DFT results

At the DFT (r2SCAN) level, the (100) surface of CaPr2Sn2 in P4/mbm shows a surface energy of 0.96 J/m².

According to the bands' velocities (r2SCAN, with PBEsol's spin-orbit correction), Ba2Ta5O9 in P4/mmm, No. 123 has a plasma energy in r2SCAN, with any correction for spin-orbit coupling of 3.12 eV.

According to Boltzmann equation in r2SCAN+rVV10, with Pb's mass set to 127.6, Y2PbTe in I41/amd, No. 141 (temperature: 300, mass of: Pb, mass: 127.6) has a mean width of the phonons, as a share of their frequency, at 300 K by the Boltzmann equation in r2SCAN, with one element's mass changed of 0.52 %, a share of the lattice thermal conductivity that is tunnelling between modes at 300 K by the Boltzmann equation in r2SCAN, with one element's mass changed of 2.61 %, a share of the heat-carrying phonons' scattering that is by four-phonon collisions at 300 K by the Boltzmann equation in r2SCAN, with one element's mass changed of 12.9 % and a free path beyond which half of the heat is carried at 300 K by the Boltzmann equation in r2SCAN, with one element's mass changed of 41.7 nm.

According to hybrid DFT (HSE06), ThCu2P2 in P-3m1, No. 164 has a volume of 18.2 Å³ per atom. Experiment gives it a volume of 18.18 Å³/atom (diffraction).

At the r2SCAN+rVV10 level, zinc blende BeSe in F-43m, No. 216 shows a density of 4.28 g/cm³, an energy above competing phases of -943 meV/atom and a cohesive energy of 4.24 eV/atom. Measurements on it find a density of 4.315 g/cm³ (sphalerite) and a cohesive energy of 725 kJ/mol (heats of formation).

According to AMSET without the carriers' screening of phonons (r2SCAN's bands fitted to HSE06's, with spin-orbit coupling), Mg2ZnTe3 in Cc has a share of polar phonons in the pure crystal's scattering of electrons at 600 K of 96 %, a ratio of the best axis's peak power factor with electrons at 600 K by AMSET to the worst axis's at that doping of 1.1, a peak power factor with electrons at 600 K by AMSET along the best axis of 4.1 μW/(cm K²), a conductivity with 10¹⁹ electrons per cm³ at 600 K by AMSET of 130 S/cm and a mobility with 10¹⁹ electrons per cm³ at 600 K by AMSET of 81 cm²/(V s).

At the r2SCAN+rVV10 level, the (100) surface of ScGe3Te6 in P21/m shows a surface energy of 0.20 J/m².

At the Meep, on r2SCAN level, Zr2CuGe4 in Cmcm shows a wire-grid extinction ratio at 365 nm of 36.3 dB and a wire-grid transmittance at 365 nm of 65 %.

At the PBE0 level, Hf7SiO16 in P1, No. 1 shows a static permittivity of 18.5.

According to HSE06, with r2SCAN's spin-orbit correction, Ge3WO6 in C2/c has a calculated band gap in the photodiode of 3.39 eV.

According to r2SCAN+rVV10, Hf2Sb3Te in P21/m has a shear modulus of 40 GPa and a Young's modulus of 104 GPa.

At the DFT (r2SCAN) level, Pu2Cu17 in R-3m, No. 166 shows an energy of formation of -0.04 eV per atom.